{"compound": "PtGa", "space_group": "Pm-3m, #221", "method": "r²SCAN", "mean atomic volume [Å³ per atom]": 14.8}
{"compound": "Ru2P2O7", "space_group": "P-31m, #162", "method": "r²SCAN", "mean atomic volume [Å³ per atom]": 12.5}
{"compound": "BaAg2SnS4", "space_group": "I-42m", "expt.": "BaAg2SnS4 (I222): volume = 24.78 Å³/atom (diffraction)", "method": "HSE06", "mean atomic volume [Å³ per atom]": 25.4}
{"compound": "Li6Tc4O17", "space_group": "R-3", "method": "r²SCAN", "mean atomic volume [Å³ per atom]": 15.2}
{"compound": "RbFeCl3", "space_group": "Cmmm", "method": "r2SCAN+U+rVV10", "mean atomic volume [Å³ per atom]": 24.2}
{"compound": "Ta2NbBr7", "space_group": "I4/mmm, #139", "method": "r2SCAN+D4", "mean atomic volume [Å³ per atom]": 29.0}
{"compound": "CrWO4", "space_group": "P2/c", "method": "r²SCAN", "mean atomic volume [Å³ per atom]": 10.6}
{"compound": "YPt2B2", "space_group": "C2/c, #15", "system": "treated as non-magnetic", "method": "PBE", "mean atomic volume [Å³ per atom]": 14.6}